Experimentally, WSSe (alloy, P63/mmc) has an optical gap of 1.77 eV (1 layer, micro-photoluminescence peak). Within GW (G₀W₀@PBE), WSSe (P-3m1) (+3% shear strain between [1-100] and [11-20]) is found to have a calculated min. direct gap of 2.168 eV.

Cu2AsCl (P3m1) (+2% biaxial strain in the (0001) plane, other dimensions held) was studied in PBEsol, where its density of electronic states g(E) within roughly 0.2 eV on either side of the Fermi level equals 0.407 states/eV per atom, its average Fermi velocity equals 4.648 10⁵ m/s, its strain energy equals 5.339 meV per atom and its average of the two in-plane principal stresses (tension taken as positive) equals 2.686 GPa.

When HgCl (I4/mmm) is measured, a = 4.46, c = 10.91 Å (HgCl type) and the density is 7.2 g/cm³ (calomel). HgCl (I4/mmm) was studied in rev-vdW-DF2, where its length of lattice vector a equals 4.486 angstrom, its cell parameter along the c axis equals 11.02 angstrom, its calculated density equals 7.066 g/cc and its ⟨dNN⟩ equals 2.462 angstrom.

Within mBJ, SnGe₂SeTe₂ (Imm2) (remark: doubtful: the gap is so narrow that the bands may be inverted) is found to have a CBM effective mass of 0.18 mₑ.

In experiments on LaMnO3 (orthorhombic, Pnma), the ordered moment is 3.7 μB (for Mn, 4.2 K). Within PBEsol, LaMnO3 (R-3c) (spins alternating (0001) planes) is found to have a density of electronic states g(E) within roughly 0.2 eV on either side of the Fermi level of 0.316 states/eV per atom, a spin polarisation near the Fermi level of 87.54 %, a largest atomic spin magnetic moment of 3.931 Bohr magnetons and a ΔE vs. FM start of 176.5 meV per Mn atom.

ordered InP₀.₅As₀.₅ (P-4m2) (uniaxial [100] strain of +3%) was studied in PBE, where its strain energy equals 5.161 meV per atom and its σ_uniaxial (tensile > 0) equals 2.113 GPa.

Nb₄CN₃ (P3m1) (-0.75% biaxial strain parallel to (0001)) was studied in PBE, where its lattice strain Δd/d0 of the (0001) planes equals 0.609 %.

ordered Sc₀.₈In₀.₂N (R-3m) was studied in r²SCAN, where its volume per atom equals 11.7 Å³ per atom.

NiCu₃ (Cmmm) (-1.2% biaxial strain parallel to (100)) was studied in PBEsol, where its length of lattice vector a equals 5.075 angstrom, its lattice parameter b equals 6.927 angstrom, its cell parameter along the c axis equals 2.482 angstrom, its calculated density equals 9.489 g/cc, its ⟨dNN⟩ equals 2.480 angstrom and its min. Cu–1NN distance equals 2.480 angstrom.

Within PBE, cubic perovskite CsHgCl₃ is found to have a lowest zone-center optical phonon frequency (negative if imaginary) of 35.13 cm-1.

Within PBEsol, a 2D slab of Cu₂WS₄ (uniaxial ΔL/L0 = +4% along the in-plane direction orthogonal to a shortest lattice vector) is found to have a conduction band minimum below the vacuum level of 4.22 eV.

Sr2GaVO6 (P4/mmm) was studied in PBEsol, where its volume per atom equals 11.4 Å³ per atom.